Relaxed structures from a DFT study of interstitial Pd in BP (F-43m)

They can include metastable forms and reference structures, such as a clean host or a free molecule. Learned potentials proposed many of the starting structures, and made any amorphous part.

A periodic cell (B27P27Pd, charge +4, net moment 2 μB), relaxed in HSE06:
55
Lattice="-6.8043 0 6.8043 0 6.8043 6.8043 -6.8043 6.8043 0" pbc="T T T"
B -0.051 2.205 2.19
B -4.597 6.749 2.192
P -3.411 3.392 3.394
P -5.683 5.642 3.389
P -7.962 7.926 3.39
B -4.884 8.721 4.295
B -2.283 2.262 4.511
B -4.541 4.518 4.511
B -0.038 4.537 4.549
B -6.814 6.792 4.483
B -2.268 6.764 4.548
B -8.944 4.661 4.58
P -5.67 3.396 5.663
P -3.415 5.646 5.662
P -7.872 5.737 5.721
P -10.209 7.939 5.663
P -5.712 7.894 5.728
P -7.96 10.193 5.662
B -4.557 2.245 6.768
B -6.788 4.53 6.792
B -2.273 4.529 6.773
B -9.078 6.82 6.793
B -4.521 6.783 6.79
B -0.018 6.784 6.77
B -2.255 9.031 6.808
B -6.822 9.087 6.788
B -4.571 11.352 6.809
P -7.938 3.419 7.926
P -10.192 5.667 7.927
P -5.688 5.69 7.917
P -12.495 7.914 7.89
P -7.916 7.923 7.917
P -3.417 7.933 7.933
P -10.218 10.195 7.85
P -5.673 10.189 7.932
P -7.949 12.462 7.911
B -4.57 4.566 8.981
B -2.26 6.802 9.024
B -9.052 9.026 8.981
B -6.807 11.342 9.022
B -9.077 4.531 9.056
B -6.809 6.798 9.069
B -4.544 9.062 9.053
P -7.947 5.661 10.203
P -10.198 7.762 10.153
P -5.675 7.933 10.203
P -12.646 10.214 10.158
P -7.844 10.202 10.219
P -10.215 12.568 10.211
Pd -10.304 10.104 10.507
B -4.559 6.816 11.346
B -6.791 9.046 11.347
P -7.944 7.925 12.457
P -12.483 12.467 12.457
P -10.01 10.401 12.715

A periodic cell (B27P27Pd, charge +3, net moment 1 μB), relaxed in HSE06:
55
Lattice="-6.8043 0 6.8043 0 6.8043 6.8043 -6.8043 6.8043 0" pbc="T T T"
B -2.243 2.247 0.017
B -4.561 4.554 0.014
B -2.252 0.027 2.243
B -0.037 2.224 2.217
B -6.789 4.553 2.238
B -4.572 6.746 2.202
B -4.533 2.274 2.273
B -2.267 4.532 2.275
P -3.4 3.401 3.402
P -5.666 5.653 3.402
P -7.95 7.944 3.401
B -4.874 8.714 4.305
B -4.546 0.027 4.549
B -2.27 2.275 4.534
B -4.529 4.53 4.534
B -6.799 6.806 4.499
B -6.782 2.256 4.552
B -0.028 4.545 4.559
B -8.945 4.685 4.566
B -2.258 6.767 4.556
P -5.656 3.407 5.672
P -7.862 5.74 5.724
P -3.403 5.655 5.676
P -5.706 7.909 5.745
P -10.199 7.951 5.67
P -7.951 10.207 5.675
B -4.542 2.257 6.793
B -6.779 4.539 6.806
B -2.258 4.544 6.8
B -9.068 6.822 6.801
B -4.51 6.798 6.807
B -6.816 9.096 6.81
P -7.923 3.428 7.943
P -10.18 5.67 7.934
P -5.672 5.696 7.935
P -12.479 7.926 7.909
P -7.917 7.929 7.937
P -3.406 7.95 7.946
P -10.205 10.208 7.878
P -5.665 10.2 7.947
P -7.939 12.48 7.929
B -4.554 4.583 9.021
B -9.033 9.044 9.012
B -6.8 6.805 9.085
P -7.936 5.667 10.207
P -10.208 7.757 10.175
P -5.666 7.945 10.206
P -12.628 10.227 10.172
P -7.834 10.21 10.221
P -10.2 12.591 10.21
Pd -10.297 10.091 10.538
P -7.936 7.937 12.466
P -12.472 12.48 12.465
P -10.005 10.41 12.714
B -6.809 6.798 13.592

A periodic cell (B27P27Pd, charge +2), relaxed in DD-RSH-CAM with forces of up to 0.18 eV/Å left:
55
Lattice="-6.8043 0 6.8043 0 6.8043 6.8043 -6.8043 6.8043 0" pbc="T T T"
B -4.556 4.534 0.031
B -0.065 2.205 2.203
B -6.802 4.535 2.273
B -2.289 4.529 2.282
B -4.557 6.781 2.273
P -3.42 3.396 3.405
P -5.681 5.66 3.405
P -7.944 7.931 3.443
B -2.291 2.27 4.547
B -4.551 4.527 4.54
B -4.56 0.028 4.565
B -0.059 4.552 4.553
B -6.8 6.797 4.551
B -2.281 6.793 4.551
B -4.569 8.971 4.593
B -8.93 4.558 4.659
P -5.685 3.388 5.658
P -7.888 5.71 5.748
P -3.424 5.663 5.66
P -10.21 7.938 5.685
P -5.694 7.919 5.71
P -7.963 10.203 5.679
B -4.583 2.212 6.761
B -6.823 4.5 6.81
B -2.29 4.541 6.783
B -9.089 6.805 6.832
B -4.539 6.792 6.806
B -2.268 9.034 6.834
B -6.822 9.077 6.819
B -6.821 13.573 6.8
P -10.225 10.153 7.8
P -7.972 3.394 7.941
P -5.725 5.713 7.917
P -12.49 7.897 7.923
P -7.948 7.936 7.949
P -3.427 7.936 7.946
P -5.685 10.199 7.949
P -7.951 12.444 7.936
P -10.221 5.663 7.951
B -4.844 4.298 8.719
B -2.27 6.813 9.027
B -6.83 6.804 9.098
B -9.082 9.052 9.074
B -4.55 9.069 9.085
P -7.973 5.671 10.209
P -10.225 7.877 10.206
P -5.679 7.938 10.21
P -12.685 10.135 10.241
P -7.876 10.198 10.214
Pd -10.478 10.621 10.254
P -10.006 12.735 10.412
B -6.807 9.044 11.357
P -7.951 7.919 12.477
P -12.476 12.449 12.473
P -10.197 10.195 12.607

A periodic cell (B27P27Pd, charge +1, net moment 1 μB), relaxed in DD-RSH-CAM with forces of up to 0.24 eV/Å left:
55
Lattice="-6.8043 0 6.8043 0 6.8043 6.8043 -6.8043 6.8043 0" pbc="T T T"
B -2.262 2.231 0.041
B -4.555 4.531 0.029
B -0.064 2.206 2.232
B -6.806 4.534 2.276
B -2.287 4.527 2.282
B -4.558 6.781 2.274
P -3.419 3.395 3.405
P -5.685 5.662 3.406
P -7.954 7.924 3.415
B -2.29 2.261 4.545
B -4.553 4.527 4.543
B -0.047 4.54 4.543
B -4.568 0.026 4.567
B -6.811 6.802 4.551
B -2.277 6.786 4.553
B -4.566 8.973 4.606
B -8.937 4.558 4.677
P -5.687 3.394 5.667
P -7.901 5.702 5.734
P -3.425 5.665 5.664
P -10.223 7.933 5.676
P -5.7 7.924 5.697
P -7.962 10.201 5.67
B -4.575 2.218 6.768
B -6.818 4.527 6.818
B -2.289 4.535 6.787
B -9.091 6.806 6.829
B -4.546 6.805 6.807
B -6.825 9.075 6.818
B -6.82 13.572 6.806
P -10.24 10.163 7.805
P -7.96 3.394 7.942
P -10.221 5.663 7.947
P -5.722 5.721 7.909
P -12.493 7.905 7.928
P -7.951 7.936 7.942
P -3.421 7.934 7.945
P -5.687 10.199 7.946
P -7.96 12.447 7.94
B -4.803 4.375 8.778
B -2.268 6.82 9.048
B -6.83 6.809 9.093
B -9.076 9.044 9.071
B -4.551 9.068 9.086
P -7.966 5.669 10.207
P -10.222 7.87 10.212
P -5.684 7.938 10.212
P -12.667 10.155 10.19
P -7.875 10.196 10.223
Pd -10.425 10.555 10.247
P -10.081 12.691 10.353
B -6.804 9.047 11.363
P -7.95 7.919 12.48
P -12.48 12.447 12.467
P -10.192 10.184 12.604

A periodic cell (B27P27Pd), relaxed in DD-RSH-CAM:
55
Lattice="-6.8043 0 6.8043 0 6.8043 6.8043 -6.8043 6.8043 0" pbc="T T T"
B -2.267 2.269 0.045
B -4.556 4.554 0.043
B -6.81 6.816 0.042
B -2.276 0.03 2.284
B -4.546 2.279 2.291
B -0.025 2.28 2.285
B -6.799 4.546 2.285
B -2.279 4.545 2.292
B -4.546 6.796 2.287
P -3.413 3.412 3.414
P -5.68 5.678 3.413
P -7.949 7.952 3.413
B -6.817 6.812 4.55
B -4.565 0.039 4.577
B -6.786 2.259 4.578
B -2.28 2.281 4.556
B -4.544 4.544 4.557
B -9.047 4.579 4.632
B -0.04 4.567 4.581
B -2.255 6.781 4.582
B -4.577 9.026 4.656
P -5.679 3.409 5.681
P -7.942 5.689 5.684
P -3.409 5.678 5.683
P -5.697 7.933 5.69
P -10.22 7.951 5.681
P -7.95 10.22 5.682
B -4.556 2.271 6.797
B -6.823 4.549 6.813
B -2.265 4.558 6.797
B -9.083 6.808 6.814
B -4.551 6.82 6.814
B -6.81 9.079 6.816
P -10.216 10.222 7.809
P -5.719 5.717 7.904
P -7.918 7.915 7.908
P -3.415 7.949 7.949
P -7.948 3.414 7.95
P -10.214 5.679 7.951
P -12.473 7.959 7.964
P -5.681 10.213 7.95
P -7.955 12.478 7.961
B -4.676 4.695 9.048
B -6.817 6.815 9.079
B -8.948 8.949 9.061
Pd -10.257 10.197 10.056
P -7.948 5.68 10.22
P -10.18 7.828 10.229
P -5.682 7.948 10.217
P -7.841 10.181 10.222
P -12.603 10.258 10.222
P -10.25 12.601 10.216
P -7.944 7.945 12.498
P -12.486 12.487 12.495
P -10.216 10.211 12.583

A periodic cell (B27P27Pd, charge +4, net moment 2 μB), relaxed in DD-RSH-CAM:
55
Lattice="-6.8043 0 6.8043 0 6.8043 6.8043 -6.8043 6.8043 0" pbc="T T T"
B -0.051 2.205 2.188
B -4.598 6.749 2.191
P -3.411 3.391 3.394
P -5.683 5.642 3.389
P -7.961 7.926 3.39
B -4.883 8.721 4.296
B -2.283 2.262 4.511
B -4.541 4.518 4.511
B -0.037 4.536 4.548
B -6.813 6.792 4.483
B -2.269 6.765 4.547
B -8.942 4.663 4.581
P -5.671 3.396 5.663
P -3.415 5.646 5.662
P -7.871 5.738 5.723
P -10.209 7.939 5.663
P -5.711 7.895 5.73
P -7.96 10.193 5.662
B -4.556 2.246 6.768
B -6.788 4.529 6.792
B -2.273 4.529 6.773
B -9.078 6.82 6.793
B -4.52 6.782 6.79
B -0.018 6.784 6.77
B -2.256 9.029 6.807
B -6.823 9.088 6.789
B -4.573 11.352 6.809
P -7.939 3.42 7.925
P -10.192 5.667 7.926
P -5.688 5.689 7.918
P -12.494 7.915 7.889
P -7.916 7.922 7.918
P -3.417 7.933 7.934
P -10.218 10.195 7.852
P -5.673 10.189 7.933
P -7.949 12.462 7.911
B -4.569 4.566 8.981
B -2.259 6.802 9.024
B -9.052 9.026 8.981
B -6.807 11.343 9.022
B -9.078 4.53 9.056
B -6.809 6.798 9.069
B -4.545 9.061 9.053
P -7.948 5.66 10.203
P -10.199 7.762 10.151
P -5.675 7.932 10.203
P -12.645 10.214 10.157
P -7.845 10.202 10.219
P -10.214 12.568 10.21
Pd -10.303 10.105 10.511
B -4.558 6.816 11.346
B -6.791 9.046 11.346
P -7.944 7.925 12.456
P -12.483 12.468 12.457
P -10.011 10.4 12.716

A periodic cell (B27P27Pd, charge +3, net moment 1 μB), relaxed in DD-RSH-CAM with forces of up to 0.10 eV/Å left:
55
Lattice="-6.8043 0 6.8043 0 6.8043 6.8043 -6.8043 6.8043 0" pbc="T T T"
B -2.245 2.246 0.014
B -4.562 4.554 0.012
B -2.252 0.028 2.241
B -0.039 2.224 2.216
B -6.787 4.553 2.237
B -4.571 6.746 2.201
B -4.533 2.274 2.272
B -2.268 4.532 2.274
P -3.4 3.401 3.402
P -5.666 5.653 3.402
P -7.95 7.944 3.401
B -4.875 8.713 4.304
B -4.545 0.027 4.548
B -2.27 2.275 4.533
B -4.529 4.53 4.533
B -6.799 6.806 4.498
B -6.782 2.258 4.55
B -0.029 4.544 4.558
B -8.942 4.687 4.564
B -2.259 6.767 4.555
P -5.656 3.407 5.674
P -7.862 5.739 5.724
P -3.403 5.655 5.677
P -5.706 7.909 5.746
P -10.199 7.952 5.672
P -7.951 10.207 5.677
B -4.542 2.258 6.795
B -6.778 4.54 6.807
B -2.26 4.543 6.801
B -9.066 6.823 6.802
B -4.51 6.797 6.807
B -6.816 9.096 6.81
P -7.924 3.428 7.941
P -10.181 5.669 7.933
P -5.671 5.694 7.938
P -12.479 7.926 7.91
P -7.919 7.931 7.939
P -3.406 7.951 7.945
P -10.204 10.208 7.884
P -5.664 10.2 7.946
P -7.939 12.48 7.93
B -4.553 4.583 9.025
B -9.033 9.045 9.016
B -6.799 6.806 9.085
P -7.937 5.667 10.207
P -10.208 7.757 10.173
P -5.666 7.946 10.206
P -12.63 10.225 10.17
P -7.833 10.211 10.218
P -10.199 12.591 10.209
Pd -10.299 10.091 10.547
P -7.936 7.937 12.464
P -12.472 12.48 12.463
P -10.004 10.411 12.712
B -6.809 6.799 13.591

A periodic cell (B27P27Pd), relaxed in HSE06 with forces of up to 0.26 eV/Å left:
55
Lattice="-6.8043 0 6.8043 0 6.8043 6.8043 -6.8043 6.8043 0" pbc="T T T"
B -2.256 2.226 0.028
B -0.039 2.228 2.242
B -2.277 4.516 2.263
B -4.554 6.761 2.254
P -3.412 3.386 3.389
P -5.684 5.652 3.39
P -7.948 7.918 3.386
B -2.279 2.252 4.528
B -4.547 4.518 4.53
B -0.028 4.525 4.533
B -6.808 6.798 4.534
B -2.265 6.763 4.542
B -4.579 8.962 4.59
B -8.947 4.557 4.665
P -5.683 3.388 5.659
P -7.918 5.698 5.69
P -3.417 5.653 5.655
P -10.219 7.925 5.656
P -5.698 7.917 5.671
P -7.952 10.19 5.653
B -4.562 2.234 6.772
B -6.818 4.537 6.796
B -2.277 4.523 6.778
B -9.083 6.799 6.807
B -4.552 6.8 6.791
B -6.816 9.064 6.801
B -4.546 11.324 6.813
B -6.812 13.573 6.799
P -10.242 10.187 7.817
P -7.944 3.386 7.92
P -10.214 5.65 7.922
P -5.722 5.701 7.882
P -12.485 7.91 7.92
P -7.937 7.917 7.911
P -3.411 7.918 7.924
P -5.678 10.188 7.925
P -7.953 12.443 7.927
B -4.675 4.58 8.928
B -9.04 8.984 9.036
B -6.821 6.8 9.067
B -2.261 6.813 9.051
B -4.541 9.057 9.07
B -6.797 11.325 9.066
P -7.95 5.652 10.189
P -10.214 7.824 10.193
P -5.678 7.924 10.195
P -12.609 10.189 10.154
P -7.846 10.174 10.215
Pd -10.254 10.357 10.214
P -10.231 12.612 10.179
B -4.561 6.816 11.351
B -6.784 9.035 11.354
P -7.943 7.912 12.464
P -12.477 12.443 12.453
P -10.183 10.172 12.577

A periodic cell (B27P27Pd), relaxed in DD-RSH-CAM with forces of up to 0.27 eV/Å left:
55
Lattice="-6.8043 0 6.8043 0 6.8043 6.8043 -6.8043 6.8043 0" pbc="T T T"
B -2.256 2.227 0.028
B -0.038 2.229 2.243
B -2.277 4.516 2.263
B -4.554 6.762 2.254
P -3.412 3.386 3.389
P -5.684 5.652 3.389
P -7.948 7.918 3.386
B -2.279 2.252 4.529
B -4.547 4.518 4.53
B -0.028 4.525 4.534
B -6.808 6.798 4.534
B -2.265 6.764 4.542
B -4.579 8.963 4.591
B -8.948 4.558 4.665
P -5.683 3.388 5.659
P -7.918 5.697 5.69
P -3.417 5.653 5.655
P -10.22 7.925 5.656
P -5.698 7.916 5.671
P -7.952 10.19 5.653
B -4.561 2.235 6.772
B -6.818 4.536 6.797
B -2.278 4.523 6.778
B -9.083 6.799 6.807
B -4.552 6.8 6.791
B -6.816 9.064 6.801
B -4.546 11.325 6.813
B -6.812 13.573 6.799
P -10.241 10.187 7.817
P -7.944 3.386 7.92
P -10.214 5.65 7.922
P -5.721 5.701 7.882
P -12.485 7.911 7.92
P -7.937 7.917 7.91
P -3.411 7.918 7.924
P -5.678 10.188 7.924
P -7.953 12.443 7.927
B -4.674 4.581 8.929
B -9.039 8.984 9.036
B -6.821 6.8 9.067
B -2.261 6.813 9.051
B -4.541 9.057 9.07
B -6.797 11.325 9.066
P -7.95 5.652 10.189
P -10.214 7.824 10.192
P -5.679 7.924 10.195
P -12.609 10.189 10.154
P -7.846 10.174 10.214
Pd -10.253 10.355 10.214
P -10.231 12.611 10.179
B -4.561 6.816 11.352
B -6.784 9.035 11.353
P -7.944 7.912 12.463
P -12.477 12.443 12.453
P -10.184 10.172 12.578

A periodic cell (B27P27Pd, charge +1, net moment 1 μB), relaxed in r2SCAN with forces of up to 0.12 eV/Å left:
55
Lattice="-6.8043 0 6.8043 0 6.8043 6.8043 -6.8043 6.8043 0" pbc="T T T"
B -6.822 6.81 0.04
B -2.295 0.021 2.273
B -0.051 2.262 2.262
B -6.808 4.534 2.274
B -2.288 4.526 2.282
B -4.554 6.777 2.275
P -3.42 3.394 3.404
P -5.684 5.659 3.402
P -7.961 7.93 3.405
B -2.286 2.267 4.546
B -4.552 4.526 4.543
B -6.823 6.793 4.536
B -4.58 0.053 4.6
B -6.808 2.249 4.568
B -9.08 4.552 4.579
B -0.053 4.573 4.594
B -2.257 6.759 4.574
B -4.572 9 4.641
P -5.683 3.396 5.67
P -7.953 5.664 5.662
P -3.42 5.653 5.673
P -10.218 7.935 5.677
P -5.697 7.904 5.685
P -7.948 10.188 5.678
B -4.559 2.249 6.782
B -6.836 4.52 6.8
B -2.258 4.559 6.787
B -9.087 6.781 6.807
B -4.549 6.796 6.811
B -6.806 9.056 6.812
B -2.284 9.056 6.826
B -4.564 11.34 6.83
P -10.057 10.049 7.721
P -7.967 3.397 7.933
P -10.219 5.657 7.94
P -5.727 5.686 7.887
P -7.9 7.871 7.906
P -3.43 7.937 7.939
P -5.686 10.197 7.943
P -12.48 7.942 7.959
P -7.963 12.471 7.96
B -8.936 8.936 9.035
B -6.811 6.79 9.08
B -4.556 9.068 9.087
B -4.807 4.856 9.24
Pd -10.424 10.172 9.887
P -7.957 5.661 10.211
P -10.183 7.807 10.214
P -5.692 7.94 10.213
P -7.874 10.184 10.207
P -10.265 12.619 10.246
P -12.665 10.207 10.255
P -7.953 7.926 12.489
P -10.224 10.201 12.547
P -12.495 12.484 12.504
